Calculated properties

formula; symmetry; case; method; remark; result; observed
ordered Zn0.5Cd0.5Se0.5Te0.5; P3m1; -; PBEsol; -; "elastic constant C33 93.17 GPa; elastic constant C44 15.03 GPa; isotropic Poisson ratio (VRH) 0.337; longitudinal wave velocity of the polycrystalline aggregate 3.658 km/s; speed of sound (shear waves, polycrystal) 1.814 km/s; Debye temperature (elastic) 199.4 K"; -
strontium tin oxide; Pm-3m; lattice fixed to that of SrTiO3; r²SCAN; -; B0 276 GPa; -
TiCoNiSi3; R3m; +2% (0001) biaxial strain; revPBE; -; density of states within about 0.2 eV of the Fermi energy 0.458 states/eV per atom; -
InGa2AsSb2; I-4m2; -; PBEsol; -; atomic volume 28 A^3/atom; -
BaMnSb2; I4/mmm; +2% biaxial strain in the (001) plane; PBEsol; -; total magnetic moment per atom 0.0 Bohr magnetons per atom; -
MgNiO2; Fd-3m; on the lattice of FeNiO2; PBE; -; largest on-site spin moment 1.561 Bohr magnetons; -
Rh2O3(II)-type diindium trioxide; -; -; PBE; -; "lattice parameter along the a axis 8.086 Å; lattice parameter b 5.593 Å; unit cell dimension c 5.685 Å; density 7.172 g/cm³; average nearest-neighbor distance 2.171 Å; d_min(In–first shell) 2.165 Å"; "a = 7.929, b = 5.482, c = 5.59 Å (powder, on the paper's own axes); In2O3 (phase not stated): density 7.179 g/cm³ (cubic)"
NbWS3Se; P3m1; +2% biaxial strain in the (0001) plane; optB88-vdW; -; density of states within about 0.2 eV of the Fermi energy 0.471 states/eV per atom; -
NaMnO2; P-1; at 4.5 GPa; r²SCAN+rVV10; -; largest on-site spin moment 3.649 Bohr magnetons; NaMnO2 (P-1) at ambient pressure: ordered moment 2.92 μB (for Mn, neutron powder diffraction)
ordered In0.6Ga0.4P; R3m; -; SevenNet-0 (machine-learned potential); -; formation enthalpy -0.3 eV/atom; -
Janus SnSSe; P3m1; -; LDA; -; formation enthalpy -0.4 eV/atom; -
2H-CuInO2; P63/mmc; -; PBE; -; energy relative to the P4mm phase -430.5 meV/atom; -
NbW2; I4/mmm; -1.6% (001) biaxial strain; PBE; -; "lattice parameter along the a axis 3.164 Å; unit cell dimension c 9.822 Å; density 15.56 g/cm³; average nearest-neighbor distance 2.752 Å; d_min(W–first shell) 2.731 Å; longest W–neighbour distance in the first coordination sphere 2.793 Å"; -
ordered InGa0.5Al0.5Se3; Cm; -; PBEsol; doubtful: the result may have an error that comes from the set-up or the analysis; average distance from the Se site to the atoms in its nearest-neighbour shell 2.643 Å; -
Sc2O2Se; I4/mmm; -; MACE-MPA-0 (machine-learned potential); -; formation enthalpy -3.0 eV/atom; -
ordered In0.75Ga0.25P; R3m; -; r²SCAN; -; calculated Eg 0.9 eV; In0.75Ga0.25P (P63mc): band gap 1.6 eV (nanostructure, 10 K, photoluminescence assigned to band-to-band emission)
pyrite-type SnO2; Pa-3; at 8 GPa; MACE-MPA-0 (machine-learned potential); -; atomic volume 11 A^3/atom; SnO2 (P42/mnm) at ambient pressure: volume 11.91 Å³/atom (diffraction)
TlGaSSe; -; sheet; LDA; doubtful; CBM depth below vacuum 4.7 eV; -
ordered Mg0.6Zn0.4O; C2/m; biaxially strained by +1.6% in the (001) plane, cell otherwise fixed; PET-OMAD-S (machine-learned potential); -; "elastic strain energy 5.542 meV/atom; average in-plane normal stress (+ tensile, − compressive) 5.538 GPa"; -
GeSi2C2Sn; Cm; -; optB88-vdW; -; density of states within about 0.2 eV of the Fermi energy 0.064 states/eV per atom; -
ZrSnS4; -; sheet, +0.8% uniaxial strain in its plane, at right angles to a shortest lattice vector; r²SCAN; -; "lattice parameter along the a axis 3.663 Å; lattice parameter b 6.493 Å; average nearest-neighbor distance 2.559 Å; thickness between the outermost atoms 2.895 Å; d_min(S–first shell) 2.556 Å; longest S–neighbour distance in the first coordination sphere 2.634 Å"; -
Ta5O12; C2; -; CHGNet 0.3.0 (machine-learned potential); doubtful: it relaxed to a cell whose proportions differ from the given one's by over 8%; "Hill-averaged shear modulus GH 18.69 GPa; Hill-averaged Young's modulus 47.54 GPa; isotropic Poisson ratio (VRH) 0.272; longitudinal wave velocity of the polycrystalline aggregate 3.021 km/s; speed of sound (shear waves, polycrystal) 1.691 km/s; Debye temperature (elastic) 220.6 K"; -
ditantalum pentoxide; Cmmm; -; r²SCAN; -; energy relative to the Cm phase -43.84 meV/atom; -
cesium trichlorocobaltate(II); R-3m; -; PBEsol; "not the ground state; doubtful"; "density of states within about 0.4 eV of the Fermi energy 0.620 states/eV per atom; spin polarization ratio near the Fermi energy -80.24 %"; -